LAK run on orthorhombic SnAg2BaSe4 (I222, orthorhombic), Cd_Ag, 12.5% Cd doping finished: computed maximum bandgap in the neighbourhood of the Fermi energy = 0.648 eV, computed ε(lowest unoccupied) − ε(highest occupied) = 0.000 eV; vs experiment: undoped SnAg2BaSe4 (I222): band gap 1.42 eV (298 K, diffuse reflectance)
hybrid DFT (HSE06) run on tetragonal lanthanum oxychloride finished: computed maximum bandgap in the neighbourhood of the Fermi energy = 5.702 eV, computed ε(lowest unoccupied) − ε(highest occupied) = 5.702 eV
DFT (PBE) run on tetragonal tungsten(VI) oxide (WO3) (P-421m, tetragonal) finished: computed maximum bandgap in the neighbourhood of the Fermi energy = 1.161 eV, computed ε(lowest unoccupied) − ε(highest occupied) = 1.161 eV; vs experiment: WO3 (phase not stated): band gap 2.8 eV (orthorhombic)
HSE06@PBE run on monoclinic Zn2MgO3 (P21, monoclinic) finished: computed maximum bandgap in the neighbourhood of the Fermi energy = 3.316 eV, computed ε(lowest unoccupied) − ε(highest occupied) = 3.316 eV; vs experiment: Zn2MgO3 (alloy, P63mc): band gap 3.99 eV (film, optical transmission)
DFT (r2SCAN) run on rhombohedral AlInSb2 (R3m, rhombohedral) finished: computed maximum bandgap in the neighbourhood of the Fermi energy = 0.844 eV, computed ε(lowest unoccupied) − ε(highest occupied) = 0.844 eV
AM05 run on zinc-blende aluminum nitride, O_N, substitution level 1/27 finished: computed maximum bandgap in the neighbourhood of the Fermi energy = 3.167 eV, computed ε(lowest unoccupied) − ε(highest occupied) = 0.000 eV; vs experiment: undoped AlN (zincblende, F-43m): band gap 5.34 eV
DFT (PBE) run on orthorhombic SrBaF4 (Pmn21, orthorhombic), Va_Sr[0], periodic cell with 24 atoms finished: computed maximum bandgap in the neighbourhood of the Fermi energy = 7.008 eV, computed ε(lowest unoccupied) − ε(highest occupied) = 0.000 eV
DFT (PBEsol) run on Cd2SeTe (P2) (remark: doubtful: it relaxed to a cell whose proportions differ from the given one's by over 8%) finished: computed maximum bandgap in the neighbourhood of the Fermi energy = 0.499 eV, computed ε(lowest unoccupied) − ε(highest occupied) = 0.499 eV